Computed values

Compound, Symmetry, Case, experimental value, Method, Remark, Result
MgNa4Si2Se6, C2, -, band gap 2.85 eV (UV-vis-NIR diffuse reflectance), r²SCAN, -, calculated band gap 3.30 eV
Pt3Ni2Pd4, Fmm2, -, -, PET-OMat-S (machine-learned potential), -, bulk modulus 191 GPa
Mg2Au4AgAl, R-3m, "(11-20) surface, 11.4 Å film", -, EAM (force field), -, surface energy 0.67 J/m²
Sc3O, P6_322, "neutral interstitial carbon atom, 24-atom simulation cell", -, r²SCAN, -, largest shift of a host atom 0.073 Å
Mn2PbI6, C2/m, "neutral missing iodine atom (next to 1 Mn and 2 Pb), 36-atom simulation cell", -, RS-DDH, doubtful, calculated widest gap near the Fermi level 1.337 eV
AgNi2Mg4Li2, Cm, -, -, GGA-PBEsol, -, density 3.917 g/cm³; mean distance to the nearest neighbour 2.651 Å; mean distance from Mg to its 14 nearest neighbours 2.935 Å; mean distance from Li to its 14 nearest neighbours 2.927 Å
Fe3N2, Pnma, -, -, MGGAC, -, density of states within about 0.4 eV of the Fermi level 0.512 states/eV per atom; spin polarisation near the Fermi level -26.31 %; largest spin moment on one atom 3.214 μB
K2BC3N3, Fdd2, "(010) surface, 13.3 Å film", -, DFT-LDA, -, ionization energy 3.98 eV
Al5Ni3Pt2(101), P4/mmm, 8.7 Å thin film, -, GGA-PBEsol, -, surface energy 2.25 J/m²
Ga3K, F222, "silicon-for-gallium substitution (5-fold site), substituted fraction x = 1/18", -, HSE, doubtful: it includes the strain energy of another functional's geometry, substitution energy 0.84 eV
CoLaSr(001), Cmcm, 3.9 Å thin film, -, r²SCAN, -, surface energy 0.57 J/m²
Sn2Pb2SSe3(110), P4mm, 14.9 Å thin film, -, sX-LDA, -, calculated band gap 0.38 eV
Zn4Cr, -, "(110)-oriented film, film thickness ~13 Å, {210}-oriented with respect to the parent cubic axes, Cd in place of the outermost Zn", -, GGA-PBEsol, -, density of states within about 0.2 eV of the Fermi level 0.403 states/eV per atom; spin polarisation near the Fermi level -9.16 %
BaRu2O6, Pbam, "(100) surface, 9.0 Å film", -, HSE, doubtful: it includes the strain energy of another functional's geometry, surface energy 0.63 J/m²
Co3RhIr2(11-20), P3m1, 5.3 Å thin film, -, vdW-DF-C09, -, magnetic moment 0.93 μB per atom
WTi3C4, I4/mmm, "(100) surface, 6.4 Å film", -, r²SCAN, -, work function 3.75 eV
Sn7CdO8, P4mm, "lithium-for-tin substitution (site 1 of 7), substituted fraction x = 1/14", -, HSE06+D3(BJ), -, density of states within about 0.4 eV of the Fermi level 0.110 states/eV per atom
V2Nb(10-10), P6_3/mmc, 8.7 Å thin film, -, HSE, -, density of states within about 0.2 eV of the Fermi level 0.716 states/eV per atom
RbCsTe3(110), Cmc2_1, 6.8 Å thin film, -, TASK, -, ionization energy 3.85 eV
AuPd4(001), Immm, 13.9 Å thin film, -, GGA-PBEsol, -, surface energy 2.05 J/m²
Cu5Pt2Ge(100), Pbam, 7.9 Å thin film, -, HSE, -, density of states within about 0.2 eV of the Fermi level 0.202 states/eV per atom
HfCoSi3, Cmmm, "(100) surface, 5.7 Å film", -, GGA-PBEsol, -, surface energy 2.08 J/m²
NiSiSe, -, "(100)-oriented film, thickness ~8 Å, Te replacing the outermost Se atoms", -, optB88-vdW, -, electron affinity 4.50 eV
AgRuZrSc(110), P4mm, 6.7 Å thin film, -, r²SCAN+D3(BJ), -, surface energy 1.81 J/m²
Ra2CdBi2, C2/c, "In substituting for Cd, 1 in 6", -, r²SCAN, -, substitution energy 0.44 eV
MnTlCs2Cl6, -, "(110)-oriented film, ≈8-Å-thick layer with the outermost Cl substituted by F, indices in the ordered crystal's lattice basis", -, PBEsol+DMFT, -, largest lasting moment of a d shell in the paramagnet 3.999 μB; largest instantaneous moment of a d shell 4.071 μB
As7P, P1, -, -, r²SCAN+D3(BJ), -, density 5.031 g/cm³; mean distance to the nearest neighbour 2.408 Å; lattice constant a 5.806 Å; lattice constant b 5.851 Å; lattice constant c 5.852 Å; mean distance from P to its 3 nearest neighbours 2.359 Å
CdBaP2O7, P-1, "calcium-for-barium substitution, substituted fraction x = 1/4", -, r²SCAN, -, lattice constant a 5.681 Å; lattice constant b 6.977 Å; lattice constant c 7.552 Å; mean distance from the doped site to its 10 nearest neighbours 2.752 Å; change in volume per atom -2.206 %
Fe2CuMn3Ge6, C2/m, -, -, PET-OMat-S (machine-learned potential), -, formation energy -0.11 eV per atom
Zn3Rh2MgSi2, P3m1, "neutral missing zinc atom (next to 4 Rh, 3 Si and 4 Zn), 32-atom simulation cell", -, TPSS, -, density of states within about 0.4 eV of the Fermi level 0.322 states/eV per atom
Al3Pt2, P-3m1, "cobalt-for-aluminum substitution (6-fold site), substituted fraction x = 1/18", -, r²SCAN, -, density of states within about 0.4 eV of the Fermi level 0.212 states/eV per atom; spin polarisation near the Fermi level -4.25 %; net spin moment of the cell 2.366 μB; largest spin moment on one atom 2.156 μB
PtGaSi, P4/nmm, "neutral Pt-on-Si antisite, 24-atom cell, from the pure elements", -, MS-B86bl, doubtful: it includes the strain energy of another functional's geometry, formation energy 0.97 eV